DFT results

- Ir3BaB2 (P6/mmm): PET-OMat-S (machine-learned potential) lowest zone-center optical phonon frequency (negative if imaginary) 77.96 1/cm
- Pt2CuGa (P4/mmm): HISS volume 13.9 Å^3/atom
- PbZn3Te4 (R3m), on the lattice of HgZn3Te4: HSE06 calculated VBM–CBM gap 1.31 eV
- Al5C3N (P63mc), +3% biaxial strain in the (10-10) plane, other dimensions held: r2SCAN (remark: without LO-TO splitting) maximum zone-center phonon frequency (no LO-TO splitting) 821 1/cm; vs experimental value: unstrained Al5C3N (P63mc): highest zone-centre phonon = 855 cm⁻¹ (powder, Raman backscattering)